{"formula": "cubic Si3N4", "xc": "vdW-DF2", "calculated largest eigenvalue gap in the neighborhood of the Fermi level [eV]": 3.463, "calculated E_LUMO − E_HOMO [eV]": 3.463, "observed": "band gap 4.8 eV (cubic spinel, powder, soft X-ray absorption and emission spectroscopy)"}
{"formula": "Ba2WO3F4", "sg": "Cc", "case": "hydrogen atom occupying a fluorine lattice site (H_F) (site 3 of 4), 1 in every 16 substituted", "xc": "DSH", "calculated largest eigenvalue gap in the neighborhood of the Fermi level [eV]": 4.463, "calculated E_LUMO − E_HOMO [eV]": 4.463}
{"formula": "Nb2O5", "sg": "C2/m", "xc": "vdW-DF-cx", "calculated largest eigenvalue gap in the neighborhood of the Fermi level [eV]": 2.560, "calculated E_LUMO − E_HOMO [eV]": 2.560, "observed": "Nb2O5 (amorphous): band gap 3.4 eV"}
{"formula": "AuI4NaO12", "sg": "No. 1", "case": "titanium-for-iodine substitution (site 2 of 4), 1 in every 8 substituted", "xc": "HSE06 hybrid DFT", "calculated largest eigenvalue gap in the neighborhood of the Fermi level [eV]": 1.722, "calculated E_LUMO − E_HOMO [eV]": 1.722, "total magnetization of the cell [μB]": 1, "largest atomic spin magnetic moment [μB]": 0.278, "observed": "undoped AuI4NaO12 (P1): band gap 2.6 eV"}
{"formula": "SrTaNO2", "sg": "Pm", "case": "neutral vacancy on the oxygen sublattice (V_O) (site 2 of 6), calculated in a cell of 30 atoms", "xc": "HSE06 hybrid DFT", "calculated largest eigenvalue gap in the neighborhood of the Fermi level [eV]": 0.911, "calculated E_LUMO − E_HOMO [eV]": 0.789, "total magnetization of the cell [μB]": 0.000, "largest atomic spin magnetic moment [μB]": 0.000, "observed": "undoped SrTaNO2 (I4/mcm): optical gap 2.1 eV (powder, diffuse reflectance onset)"}
{"formula": "NaGaBr4", "sg": "Pnma", "case": "sulfur atom occupying a bromine lattice site (S_Br) (site 1 of 3), 1 in every 16 substituted", "xc": "DFT (PBEsol)", "calculated largest eigenvalue gap in the neighborhood of the Fermi level [eV]": 2.490, "calculated E_LUMO − E_HOMO [eV]": 0.336}
{"formula": "ilmenite NiTiO3", "sg": "R-3", "case": "tantalum atom occupying a nickel lattice site (Ta_Ni), 1 in every 8 substituted", "xc": "r2SCAN0", "remark": "not the ground state", "calculated largest eigenvalue gap in the neighborhood of the Fermi level [eV]": 3.482, "calculated E_LUMO − E_HOMO [eV]": 0.000, "total magnetization of the cell [μB]": 11, "largest atomic spin magnetic moment [μB]": 1.757}
{"formula": "MgCd3Zn2O6", "sg": "R3", "xc": "r2SCAN0", "calculated largest eigenvalue gap in the neighborhood of the Fermi level [eV]": 2.801, "calculated E_LUMO − E_HOMO [eV]": 2.801}
{"formula": "Pd2AgS3", "sg": "P-3m1", "case": "selenium atom occupying a sulfur lattice site (Se_S), 1 in every 18 substituted", "xc": "HSE06 hybrid DFT", "calculated largest eigenvalue gap in the neighborhood of the Fermi level [eV]": 0.496, "calculated E_LUMO − E_HOMO [eV]": 0.496}
{"formula": "α-La2W2O9", "case": "silver atom occupying a tungsten lattice site (Ag_W) (5-fold site), 1 in every 4 substituted", "xc": "r2SCAN0", "calculated largest eigenvalue gap in the neighborhood of the Fermi level [eV]": 3.362, "calculated E_LUMO − E_HOMO [eV]": 3.362, "total magnetization of the cell [μB]": 1, "largest atomic spin magnetic moment [μB]": 0.852}
{"formula": "YScNb2O8", "sg": "C2", "case": "selenium atom occupying an oxygen lattice site (Se_O) (site 4 of 4), 1 in every 16 substituted", "xc": "HSE06 hybrid DFT", "calculated largest eigenvalue gap in the neighborhood of the Fermi level [eV]": 3.306, "calculated E_LUMO − E_HOMO [eV]": 3.306}
{"formula": "BeO", "sg": "F-43m", "case": "sulfur atom occupying an oxygen lattice site (S_O), 1 in every 27 substituted", "xc": "DFT (PBEsol)", "calculated largest eigenvalue gap in the neighborhood of the Fermi level [eV]": 5.264, "calculated E_LUMO − E_HOMO [eV]": 5.264, "observed": "undoped BeO (P63mc): band gap 10.6 eV"}
{"formula": "YVO3", "sg": "Pnma", "xc": "HISS", "remark": "doubtful", "calculated largest eigenvalue gap in the neighborhood of the Fermi level [eV]": 3.792, "observed": "band gap 1.5 eV (orthorhombic perovskite, G-type spin and C-type orbital order, single crystal, 10 K, reflectivity with Kramers-Kronig analysis)"}
{"formula": "KFeCr2O8", "sg": "C2/m", "case": "neutral vacancy on the chromium sublattice (V_Cr), calculated in a cell of 36 atoms", "xc": "HSE06 hybrid DFT", "remark": "not the ground state; doubtful: the cell isn't fully relaxed", "calculated largest eigenvalue gap in the neighborhood of the Fermi level [eV]": 2.480, "calculated E_LUMO − E_HOMO [eV]": 2.480, "total magnetization of the cell [μB]": 13, "largest atomic spin magnetic moment [μB]": 4.148}
{"formula": "ZnV2O6", "sg": "Amm2", "xc": "DD-r2SCANH", "calculated largest eigenvalue gap in the neighborhood of the Fermi level [eV]": 4.509, "calculated E_LUMO − E_HOMO [eV]": 4.509, "observed": "ZnV2O6 (C2/m): band gap 2.09 eV (powder, diffuse reflectance)"}
{"formula": "HfSn3S6Se2", "sg": "P3m1", "xc": "r2SCAN+D3(BJ)", "calculated largest eigenvalue gap in the neighborhood of the Fermi level [eV]": 0.724, "calculated E_LUMO − E_HOMO [eV]": 0.724}